MnPd2F6 [#162]
functional: r2SCAN+U
volume per atom: 13.3 Å³/atom

RbNaSi2H6 [#148]
functional: r²SCAN
volume per atom: 16.6 Å³/atom

Co2Si-type distrontium germanide
functional: GGA-PBE
volume per atom: 34.2 Å³/atom
observed: volume 33.67 Å³/atom (diffraction)

Li2CoFe4O8 [#1]
functional: r2SCAN+U
volume per atom: 12.2 Å³/atom

Zr2BI [#194], spin-restricted
functional: r²SCAN
volume per atom: 20.1 Å³/atom

ZrPd2Zn [#194]
functional: r²SCAN
volume per atom: 17.0 Å³/atom

Mg3CdS4 [R-3m]
functional: HSE
volume per atom: 18.2 Å³/atom

PtTh2OCl [P-3m1]
functional: r2SCAN+rVV10
volume per atom: 23.8 Å³/atom

Ta3C2S2 [#187], spin-restricted
functional: GGA-PBE
volume per atom: 16.5 Å³/atom

CsFeSe2 [#15]
functional: r2SCAN+rVV10
volume per atom: 30.9 Å³/atom

Co2RhPt2 [#139]
functional: r²SCAN
volume per atom: 13.5 Å³/atom

LiTiSbO5 [#2]
functional: r²SCAN
volume per atom: 11.9 Å³/atom

Cs3CoO3(O3) [C2/m]
functional: r2SCAN+U
volume per atom: 22.3 Å³/atom

BaTh6Pt3 [P63mc]
functional: r²SCAN
volume per atom: 29.6 Å³/atom

CrThSe3 [#62]
functional: r²SCAN
volume per atom: 23.9 Å³/atom

Gd2Rh6B [#123]
functional: r²SCAN
volume per atom: 15.5 Å³/atom